Calculated properties

monoclinic GaIn$_{2}$La$_{2}$ [C2/m, #12] by r²SCAN -> volume 29.2 Å³/atom
15R-ZnS by r²SCAN -> bulk over shear modulus 2.21, longitudinal sound speed 5.51 km/s, transverse sound speed 2.93 km/s, mean sound speed 3.27 km/s, Debye temperature 361 K, minimum lattice thermal conductivity 0.87 W/(m K); vs lab value: ZnS (F-43m): transverse speed of sound 2.78 km/s (from the shear modulus and density); ZnS (phase not stated): Debye temperature 315 K; ZnS (β, F-43m): longitudinal speed of sound 5.51 km/s
InRhPuO6 [P-31c] by r²SCAN -> formation energy -1.93 eV/atom
orthorhombic IrYSi$_{2}$ [Cmcm, #63] by r²SCAN -> absorption of a small sphere in water (400 to 700 nm) 21 μm²/μm³, absorption of a small sphere in water (700 to 1350 nm) 6.6 μm²/μm³